Calculated properties

formula & symmetry & system & experiment & method & remark & result \\
\hline
zirconium cobalt phosphide (ZrCoP) & F-43m & - & - & DFT-PBE & - & lowest optical phonon frequency at Γ (imaginary shown as negative) 254.6 cm^-1 \\
B2 RuAl & Pm-3m & -2.4% uniaxial strain along [001] & - & SevenNet-l3i5 (machine-learned potential) & - & lowest optical phonon frequency at Γ (imaginary shown as negative) 237.2 cm^-1 \\
Ga$_{2}$B$_{3}$P$_{5}$ & Imm2 & - & - & MACE-MPA-0 (machine-learned potential) & - & lowest optical phonon frequency at Γ (imaginary shown as negative) 85.38 cm^-1 \\
GeBi$_{4}$Te$_{7}$ & P-3m1 & uniaxial strain ε = -1.5% along [1-100] & - & GFN1-xTB (tight binding) & - & lowest optical phonon frequency at Γ (imaginary shown as negative) -151.2 cm^-1 \\
pyrite-type PtP$_{2}$ & - & -1.5% (001) biaxial strain & - & DFT-PBEsol & - & lowest optical phonon frequency at Γ (imaginary shown as negative) 129.1 cm^-1; relative permittivity ε$_{r}$ (electronic contribution, averaged over directions) 18.15; isotropically averaged refractive index n(λ → ∞) 4.260 \\
YBO$_{3}$ & Pm-3m & - & - & MACE-MPA-0 (machine-learned potential) & - & lowest optical phonon frequency at Γ (imaginary shown as negative) -654.0 cm^-1 \\
TiMoC & I-4m2 & - & - & PET-OMat-S (machine-learned potential) & - & lowest optical phonon frequency at Γ (imaginary shown as negative) 133.6 cm^-1 \\
tantalum vanadium nitride (Ta$_{4}$VN$_{5}$) & P-6m2 & - & - & PET-OMat-S (machine-learned potential) & - & lowest optical phonon frequency at Γ (imaginary shown as negative) 74.42 cm^-1 \\
SnAsF & P3m1 & - & - & optB88-vdW & doubtful & lowest optical phonon frequency at Γ (imaginary shown as negative) -142.2 cm^-1 \\
SnZnTe2 & R-3m & - & - & PET-OMat-S (machine-learned potential) & - & lowest optical phonon frequency at Γ (imaginary shown as negative) -28.24 cm^-1 \\
thallium aluminum telluride (TlAlTe$_{2}$) & I4/mcm & - & - & DFT-PBEsol & - & lowest optical phonon frequency at Γ (imaginary shown as negative) 22.79 cm^-1 \\
hexagonal diamond Sn & - & -1% (11-20) biaxial strain & - & GFN1-xTB (tight binding) & - & lowest optical phonon frequency at Γ (imaginary shown as negative) 18.55 cm^-1 \\
hexagonal La2O3 & P-3m1 & +0.75% biaxial strain in the (0001) plane & unstrained La2O3 (P-3m1): electronic permittivity 4 (refractive index squared), refractive index 2.03 (at 589 nm, only one index listed) & DFT-PBEsol & - & lowest optical phonon frequency at Γ (imaginary shown as negative) 104.0 cm^-1; relative permittivity ε$_{r}$ (electronic contribution, averaged over directions) 4.880; isotropically averaged refractive index n(λ → ∞) 2.209; linear birefringence (e-ray index minus o-ray index) -0.011 \\
AlB5N4P2 & Amm2 & - & - & MACE-MPA-0+D3(BJ) (machine-learned potential) & - & lowest optical phonon frequency at Γ (imaginary shown as negative) -187.8 cm^-1 \\
2H-CuInO$_{2}$ & P6$_{3}$/mmc & - & - & PET-OMAD-S (machine-learned potential) & - & lowest optical phonon frequency at Γ (imaginary shown as negative) 25.70 cm^-1 \\
platinum nickel silicide (PtNiSi) & F-43m & - & - & PET-OMat-S (machine-learned potential) & - & lowest optical phonon frequency at Γ (imaginary shown as negative) 176.8 cm^-1 \\
strontium zirconium oxide (SrZrO$_{3}$) & Pm-3m & pressurized to 20 GPa & - & MACE-MPA-0 (machine-learned potential) & - & lowest optical phonon frequency at Γ (imaginary shown as negative) -57.74 cm^-1 \\
MgS3 & P-421m & - & - & WC & - & lowest optical phonon frequency at Γ (imaginary shown as negative) 47.94 cm^-1 \\
lanthanum titanium cobalt sulfide (La$_{2}$TiCoS$_{6}$) & Fm-3m & - & - & SevenNet-l3i5 (machine-learned potential) & - & lowest optical phonon frequency at Γ (imaginary shown as negative) -145.0 cm^-1 \\
indium aluminum nitride (InAl$_{2}$N$_{3}$) & I-4m2 & lattice fixed to that of GaAl$_{2}$N$_{3}$ & - & DFT-PBEsol & - & lowest optical phonon frequency at Γ (imaginary shown as negative) 145.7 cm^-1 \\
SiSn & P63mc & - & - & DFT (r2SCAN) & - & lowest optical phonon frequency at Γ (imaginary shown as negative) 52.71 cm^-1 \\
Ti$_{3}$Pt$_{3}$GeSi$_{2}$ & P-6 & - & - & MACE-MPA-0 (machine-learned potential) & - & lowest optical phonon frequency at Γ (imaginary shown as negative) 60.40 cm^-1 \\
cubic perovskite YAlO$_{3}$ & - & - & YAlO3 (Pnma): refractive index 1.95 (298 K, Ce-activated), size of the birefringence 0.017 (single crystal, at 589 nm); YAlO3 (orthorhombic distorted perovskite (Pbnm), Pnma): electronic permittivity 3.677 (single crystal, along a, 300 K, spectroscopic ellipsometry) & DFT-PBEsol & - & lowest optical phonon frequency at Γ (imaginary shown as negative) -80.11 cm^-1; relative permittivity ε$_{r}$ (electronic contribution, averaged over directions) 4.683; isotropically averaged refractive index n(λ → ∞) 2.164; linear birefringence (e-ray index minus o-ray index) 0.000 \\
L12 PaIr$_{3}$ & - & +2.4% biaxial strain in (001), no Poisson relaxation & - & DFT (r2SCAN) & - & lowest optical phonon frequency at Γ (imaginary shown as negative) 111.4 cm^-1 \\
SiSb$_{2}$ & Pa-3 & - & - & PET-OMAD-S (machine-learned potential) & - & lowest optical phonon frequency at Γ (imaginary shown as negative) 48.83 cm^-1 \\
ZnSiN$_{2}$ & R3m & -1.6% (0001) biaxial strain & - & PET-OMAD-S (machine-learned potential) & - & lowest optical phonon frequency at Γ (imaginary shown as negative) 141.7 cm^-1 \\
barium strontium oxide (BaSr$_{2}$O$_{3}$) & P-3m1 & ε = -3% along [0001], all other strain components zero & - & DFT-PBEsol & - & lowest optical phonon frequency at Γ (imaginary shown as negative) 72.80 cm^-1 \\
WMo3N4 & P3m1 & P3m1 order with 12% unlike pairs & - & PET-OMat-S (machine-learned potential) & - & lowest optical phonon frequency at Γ (imaginary shown as negative) 56.97 cm^-1 \\
ordered Sc$_{0.5}$Al$_{0.5}$N & R-3m & +2% biaxial strain in (11-20), no Poisson relaxation & - & vdW-DF-cx & - & lowest optical phonon frequency at Γ (imaginary shown as negative) 193.6 cm^-1 \\
silver chromium sulfide (AgCrS$_{2}$) & R3m & -2% (0001) biaxial strain & - & DFT-PBEsol & - & lowest optical phonon frequency at Γ (imaginary shown as negative) 42.54 cm^-1 \\
4H-Ge & - & +2.25% (10-10) biaxial strain & - & GFN1-xTB (tight binding) & - & lowest optical phonon frequency at Γ (imaginary shown as negative) 42.21 cm^-1 \\
Pb2SrF6 & I4/mmm & - & - & DFT-PBE & - & lowest optical phonon frequency at Γ (imaginary shown as negative) -86.89 cm^-1; relative permittivity ε$_{r}$ (electronic contribution, averaged over directions) 2.868; isotropically averaged refractive index n(λ → ∞) 1.693; linear birefringence (e-ray index minus o-ray index) -0.048 \\